Calculated properties

[BLYP] tetragonal Li4Sc3 (I4/mmm): near-Fermi-level density of states (DOS, window half-width ≈ 0.2 eV) = 1.161 states/eV per atom
[DFT (r2SCAN)] monoclinic Zn6SSe2Te3 (Pm) (remark: doubtful: it includes the strain energy of another functional's geometry): E_form = -0.69 eV atom⁻¹
[DFT (PBEsol)] orthorhombic Ru3WZr2Si3 (Amm2), +1.5% (001) biaxial strain: near-Fermi-level density of states (DOS, window half-width ≈ 0.2 eV) = 0.600 states/eV per atom, strain energy per atom = 7.377 meV atom⁻¹, mean in-plane stress σ_∥ (positive = tensile) = 5.085 GPa
[PET-OMat-S (machine-learned potential)] MoTiSiC3 (P3m1) (remark: without LO-TO splitting): highest phonon wavenumber at q = 0 (without LO–TO splitting) = 750 cm^-1
[PET-OMat-S (machine-learned potential)] tetragonal Ta8N (P42/mnm): cell volume per atom = 16.8 Å^3/atom
[DFT (r2SCAN)] monoclinic ordered Sc0.75Al0.25N (P2/m): theoretical bandgap = 0.64 eV
[hybrid DFT (HSE06)] trigonal Sn2SrTe3 (P-3m1): theoretical bandgap = 1.06 eV
[DFT-LDA] cubic Sn3Mg (Pm-3m) (remark: doubtful): avg. Fermi velocity v_F = 8.301 10⁵ m/s
[GW (G0W0@r2SCAN)] monoclinic HgPbBaO2Br2 (Cm): theoretical direct gap E_g,dir = 4.259 eV
[DFT (PBEsol)] monoclinic BiYK2S4 (P2/m): effective mass of electrons = 0.40 m0
[vdW-DF-cx] hexagonal VMo2N (P63/mmc) (remark: doubtful: it includes the strain energy of another functional's geometry): E_form = -0.17 eV atom⁻¹
[hybrid DFT (HSE06)] tetragonal TaNa3O4 (I-42m): cell volume per atom = 16.1 Å^3/atom
[DFT (r2SCAN)] LuCuO3 (Pbcm): strong-absorption onset (α = 10 μm⁻¹) = 1.545 eV, reflectance R at λ = 589 nm = 36.53 %, refractive index at a wavelength of 589 nm = 2.711, imaginary refractive index (589 nm) = 1.821, refractive index at a wavelength of 193 nm = 1.946, imaginary refractive index (193 nm) = 0.452
[rVV10] C10H2I2O2S2 (P21/c), at 1.5 GPa: effective mass of electrons = 2.18 m0
[DFT (PBEsol)] trigonal Mo3W2Nb4 (P-3m1): theoretical bandgap = 0.00 eV
[rVV10] tetragonal Rh2PuSi2 (I4/mmm) (remark: not the ground state): near-Fermi-level density of states (DOS, window half-width ≈ 0.2 eV) = 1.187 states/eV per atom, electron spin polarization in an energy window around E_F = 63.01 %, highest spin moment of any atom = 5.007 μB
[OFR2] BiNbO4 (Cmc21): theoretical direct gap E_g,dir = 2.893 eV [experiment: BiNbO4 (P-1): band gap 3.36 eV (powder, diffuse reflectance)]
[PET-OMat-S (machine-learned potential)] monoclinic Sn4CuAg4Au (Pm), at 2 GPa: cell volume per atom = 21.4 Å^3/atom
[DFT (PBEsol)] rhombohedral Ga2In2NSb3 (R-3m): theoretical bandgap = 0.00 eV
[r2SCAN+D3(BJ)] As2S3 (P-1), +0.5% uniaxial strain along [010]: directionally averaged hole effective mass (harmonic mean) = 1.352 m0, strain energy per atom = 0.054 meV atom⁻¹, uniaxial stress (+ tensile, − compressive) = 0.134 GPa
[DFT (PBEsol)] CrPd2 (P21/m), -2.4% biaxial strain in the (001) plane: net magnetization = 0.00 Bohr magnetons per atom
[DFT (r2SCAN)] tetragonal MnMg4Se4Te (I-4): bulk modulus B_0 = 48 GPa
[MACE-MPA-0 (machine-learned potential)] L10 CuAu (P4/mmm), -3% (100) biaxial strain: cell volume per atom = 15.0 Å^3/atom [experiment: unstrained CuAu (P4/mmm): volume 14.39 Å³/atom (diffraction)]
[revTPSS] AgAs2BiSe6, 2D sheet, in the unit cell of AgP2BiSe6: directionally averaged hole effective mass (harmonic mean) = 0.291 m0